DFT results

We ran PBE0 on trigonal AlCu₂O₄Sc (No. 164) and found that its calculated smallest valence-to-conduction band gap at the same k-point is 4.541 eV.
We ran HSE06 on monoclinic GeRu₂Si (No. 4) (-3% biaxial strain parallel to (001), zero out-of-plane strain) (remark: doubtful: the step to a band edge, which was taken from another method's bands, may not hold here) and found that its calculated smallest valence-to-conduction band gap at the same k-point is 0.553 eV. As measured, unstrained RuSi0.5Ge0.5 (alloy, P213) has a band gap of 0.2 eV (electrical transport).
We ran HSE06@PBE on orthorhombic NbS₂Se₂Tl₃ (No. 42) (ε_biax = -1.2% in the (001) plane) and found that its calculated smallest valence-to-conduction band gap at the same k-point is 2.299 eV.
When hexagonal Lu₂O₃ (No. 191) is calculated with GW (G0W0@PBE) (remark: doubtful), the calculated smallest valence-to-conduction band gap at the same k-point is 2.389 eV. Measurements on Lu2O3 (Ia-3) find a band gap of 5.5 eV (optical edge).
When a 2D sheet of CaCl₄Zn (using the CaCdCl₄ cell parameters) is calculated with HSE06@PBE, the calculated smallest valence-to-conduction band gap at the same k-point is 5.399 eV.
When trigonal AlGa₃In₂N₆ (No. 157) (+3% uniaxial strain parallel to [1-100]) is calculated with PW91, the calculated smallest valence-to-conduction band gap at the same k-point is 1.220 eV.
When cubic InNbO₆Sr₂ (No. 225) (pressure: 3 GPa) is calculated with HSE06@PBE, the calculated smallest valence-to-conduction band gap at the same k-point is 5.697 eV.
We ran GW (G0W0@PBEsol) on Al4SbAs3 (P-43m) and found that its calculated smallest valence-to-conduction band gap at the same k-point is 1.234 eV.
When InGa2N3 (Cm) (-2% biaxial strain in the (001) plane) is calculated with PBE, the calculated smallest valence-to-conduction band gap at the same k-point is 0.816 eV.
We ran GW (G0W0@PBE) on hexagonal La2O3 (P-3m1) (-4.5% biaxial strain in the (11-20) plane) and found that its calculated smallest valence-to-conduction band gap at the same k-point is 5.219 eV. Experimentally, La2O3 (C-form, Ia-3) has an optical gap of 5.6 eV (film, onset of strong absorption, UV absorption edge).
When BaPCl (Cc) (-1% biaxial strain in the (001) plane) is calculated with GLLB-SC, the calculated smallest valence-to-conduction band gap at the same k-point is 2.000 eV.
When trigonal AlGa₂N₃ (No. 156) (+1.6% uniaxial strain parallel to [0001]) is calculated with revPBE, the calculated smallest valence-to-conduction band gap at the same k-point is 1.834 eV. When AlGa2N3 (alloy, P63mc) is measured, the band gap is 4.09 eV (film, photoluminescence peak).